DFT results

formula; space group; system; method; remark; result; experiment
TaSn2S5Se; -; neutral antisite Sn on the S sublattice (SnS) (site 3 of 3) in a sheet, 36-atom cell; PBE; -; electronic DOS in a window of about ±0.4 eV centered on the Fermi energy 0.236 states/eV per atom; -
ordered Na0.5Li0.5CrF4; Immm; -; r2SCAN; -; net magnetic moment μ 0.50 μ_B/atom; -
SnCuO2; P4mm; isolated sheet, 3 layers; LDA; doubtful; electronic DOS in a window of about ±0.2 eV centered on the Fermi energy 0.469 states/eV per atom; -
Ba2SrZr2SnO9; Cmmm; -; MACE-MPA-0 (machine-learned potential); -; ΔH_f -3.03 eV atom⁻¹; -
CoNi2Cu3; P3m1; Ga on the Ni site (GaNi) (next to 6 Cu and 6 Ni), 12.5% Ga; PBEsol; -; "electronic DOS in a window of about ±0.4 eV centered on the Fermi energy 0.802 states/eV per atom; near-E_F spin polarization -42.44 %; net spin magnetisation per cell 8.247 μ_B; largest local spin magnetic moment μ_spin 1.588 μ_B"; -
ordered AlP0.5As0.5; Cm; Zn on the Al site (ZnAl) (next to 1 As and 3 P), under -3.6% of biaxial strain in the (11-20) plane ({110} on the underlying cubic axes), 1 in 18; r2SCAN; doubtful: it includes the strain energy of another functional's geometry; substitution energy 1.50 eV; -
SnPt3S2Se6; P3m1; -; PBE+D3(BJ); doubtful: it relaxed to a cell whose proportions differ from the given one's by over 8%; ΔH_f -0.40 eV atom⁻¹; -
ordered W0.5Mo0.5STe; Cm; Sb on the Mo site (SbMo), 1 in 6; r2SCAN+D3(BJ); -; "net spin magnetisation per cell 1 μ_B; largest local spin magnetic moment μ_spin 0.253 μ_B"; -
ordered Al0.5Ga0.5As0.75Sb0.25; Pmm2; -; PET-MAD-S 1.6 (machine-learned potential); -; mean atomic volume 24.4 Å³ per atom; -
zinc-blende SiGe; F-43m; (110) surface, 4.0 Å film, hydrogen-capped; HSE06@PBE; -; theoretical band gap 2.85 eV; Si0.5Ge0.5 (alloy, amorphous): optical gap = 1.45 eV (film, hydrogenated a-Si,Ge:H, about 50 at.% Ge, glow discharge, Tauc plot)
Ta2TiVO8; Cm; -; r2SCAN; -; "electronic DOS in a window of about ±0.4 eV centered on the Fermi energy 0.255 states/eV per atom; near-E_F spin polarization 56.49 %; largest local spin magnetic moment μ_spin 1.517 μ_B"; -
hafnium(IV) selenide (HfSe2); -; P on the Se site (PSe) in a sheet, under -0.8% of biaxial strain in its plane, 7.14% P; PBEsol; -; work function Φ 5.88 eV; -
BaMnCoAs2; I-4m2; -; PBE; doubtful; "electronic DOS in a window of about ±0.2 eV centered on the Fermi energy 0.654 states/eV per atom; near-E_F spin polarization 24.58 %; largest local spin magnetic moment μ_spin 2.792 μ_B"; -
HfTaSe4; C2/m; sheet, 2 layers; PBE+D3(BJ); -; cleavage energy E_cl 0.55 J/m²; -
α-anhydrous cadmium sulfate; -; -; PET-OMAD-S (machine-learned potential); -; mean atomic volume 12.3 Å³ per atom; volume = 12.12 Å³/atom (diffraction)
AlCu; -; thin film exposing the (11-20) face, about 10 Å thick, with Ga for the outermost Al; PBEsol; -; "nearest-neighbor distance averaged over all atoms 2.478 angstrom; distance from a substituted site to the nearest host atom in the film 2.453 angstrom"; -
ordered Sn0.2Si0.3Ge0.5; Cm; Sb on the Sn site (SbSn) (site 2 of 2), 1 in 6; PBE; -; electronic DOS in a window of about ±0.4 eV centered on the Fermi energy 0.160 states/eV per atom; -
ordered GaP0.4As0.6(1 0 0) surface; Imm2; 5.9 Å film; PBE; -; EA 4.79 eV; -
Cu3Au-type PtNi3(1 1 1) surface; -; 8.3 Å film; PBE; -; "electronic DOS in a window of about ±0.2 eV centered on the Fermi energy 1.592 states/eV per atom; near-E_F spin polarization -70.14 %; largest local spin magnetic moment μ_spin 0.776 μ_B"; -
hexagonal close-packed zinc metal(11-20) surface; -; 9.2 Å film; PBE; -; "nearest-neighbor distance averaged over all atoms 2.569 angstrom; film thickness t from the outermost nuclear positions 7.957 angstrom; smallest interatomic separation 2.527 angstrom"; -
As4S3Se3; Cm; sheet, 2 layers; PBE+D3(BJ); doubtful; ionisation energy 5.00 eV; -
Ti3CN2; P-3m1; F on the N site (FN), 1 in 8; PBE; -; "a-axis lattice constant 3.047 angstrom; lattice constant c 7.439 angstrom; mean distance between the dopant and its 6 nearest neighbours 2.309 angstrom; relative change in mean atomic volume 1.837 %"; -
La4Te3SO4; Cm; -; MACE-MPA-0 (machine-learned potential); -; "transverse acoustic velocity v_T in polycrystalline form 1.785 km s⁻¹; Debye temperature derived from elastic moduli 212.3 K"; -
manganese monophosphide (MnP); -; thin film exposing the (100) face, about 8 Å thick; PBE; -; work function Φ 4.81 eV; -